Calculated properties

PET-OMat-S (machine-learned potential) predicts that Co2BiAsS2 (space group P21) (remark: without LO-TO splitting) has a top optical phonon of 351 cm-1.

DD-r²SCANH predicts that C$_7$H$_5$Br$_2$NO$_2$ (space group P-1) (uniaxial strain ∥ [001]: -2%) has a theoretical smallest direct gap of 5.072 eV.

r²SCAN predicts that NbO (space group Pm-3m) (uniaxial strain ∥ [111]: -0.75%) has a lattice constant a of 4.213 Å, a density of 7.255 g/cm³, a mean distance to the nearest neighbour of 2.107 Å, a shortest distance from O to its first shell of neighbours of 2.107 Å, a longest distance from O to its first shell of neighbours of 2.107 Å and a mean transverse strain of 0.225 %. As measured, unstrained NbO (cubic, Pm-3m) has a = 4.211 Å and a density of 7.3 g/cm³ (theoretical density).

r²SCAN+SOC gives NiSi (space group C2/m) a density of states within about 0.2 eV of the Fermi level of 0.300 states/eV per atom.

TASK predicts that TaNO (space group C2/m) has a mean electron mass of 1.17 m_e.

GGA-PBEsol predicts that LaTiO$_3$ (space group Imma) has a volume of 12 Å³/atom. Experiment gives LaTiO3 (Pm-3m) a volume of 12.05 Å³/atom (diffraction).

r²SCAN gives Co$_3$PdTe$_8$ (space group C2/m) a lattice constant a of 11.14 Å, a lattice constant b of 7.682 Å, a lattice constant c of 8.640 Å, a density of 7.590 g/cm³, a mean distance to the nearest neighbour of 2.557 Å and a β of the conventional cell of 129.5 °.

HSE06 gives Mg$_2$Mn$_3$S$_2$Te$_3$ (space group R3m) a net moment of 1.5 μB/atom.